Simulation summary

crystal  symmetry  case  experiment  functional  remark  result
Ba1 Cu2 Ge1 S4  I222  -  Ba1 Cu2 Ge1 S4 (P3121): band gap 2.47 eV (powder)  DFT (r2SCAN)  -  calculated smallest direct gap 0.896 eV
Cu1 Pt12 Re3  P4/mmm  -  -  rev-vdW-DF2  doubtful: it includes the strain energy of another functional's geometry  energy of formation 0.02 eV/atom
Ag2 As2 S7  C2/m  -  -  DFT (PBEsol)  -  density of states within about 0.4 eV of the Fermi level 0.615 states/eV per atom
Li1 Na1 S2 Zn1  P3m1  +1.5% (0001) biaxial strain, out-of-plane dimension fixed  unstrained Li1 Na1 S2 Zn1 (alloy, P-3m1): band gap 3.41 eV (UV-Vis transmission)  WC  -  calculated band gap 1.61 eV
Al1 La2 Ni1 O6  R-3  -  -  hybrid DFT (HSE06)  doubtful: the run may have ended in a false, metastable or unconverged electronic or spin state  calculated band gap 0.00 eV
Ag3 Ni3 Ru2  Pmm2  -  -  PBEsol+DMFT  -  largest lasting moment of a d shell in the paramagnet 0.813 μB; largest instantaneous moment of a d shell 1.683 μB; mass enhancement of the quasiparticles 1.875
CaPd3B  Pm-3m  -  -  DFT (PBEsol)  -  calculated band gap 0.00 eV
MgIrRuNiC  Pmmm  -  -  hybrid DFT (HSE06)  -  calculated band gap 0.00 eV
Cr1 Hg5 Ni2 O8  P4/mmm  -  -  DFT (PBEsol)  doubtful: it relaxed to a cell whose proportions differ from the given one's by over 8%  calculated band gap 0.00 eV
Rh1 S1 Sb1  Pmn2<sub>1</sub>  +1.5% axial strain in the [100] direction  -  DFT (PBEsol)  -  calculated band gap 0.00 eV
Co1 Pt2 Sc3  P4/mmm  -  -  vdW-DF-C09  -  net moment 0.06 μB/atom
Ge1 Mn6 Si3  R3m  under an applied pressure of 6 GPa  -  DFT (PBEsol)  -  volume 12.1 Å³/atom
Fe9Al8In4  P1  +2.25% biaxial strain in the (100) plane, other dimensions held  -  DFT (r2SCAN)  -  density of states within about 0.4 eV of the Fermi level 0.425 states/eV per atom; spin polarisation near the Fermi level -39.52 %; largest spin moment on one atom 2.648 μB; energy relative to the unstrained cell 11.56 meV/atom; mean in-plane stress, positive in tension 4.944 GPa
Pb1 S2 Se2 W1  P3m1  -  -  DFT-LDA  -  density of states within about 0.2 eV of the Fermi level 0.356 states/eV per atom
Al1 Co1 Nb1  P6<sub>3</sub>/mmc  cell parameters taken from NbRuCo  -  DFT (r2SCAN)  -  bulk modulus 219 GPa
Fe1 Ga1  P4/mmm  cell parameters taken from PtFe  -  DFT (r2SCAN)  -  density of states within about 0.4 eV of the Fermi level 0.771 states/eV per atom; largest spin moment on one atom 2.397 μB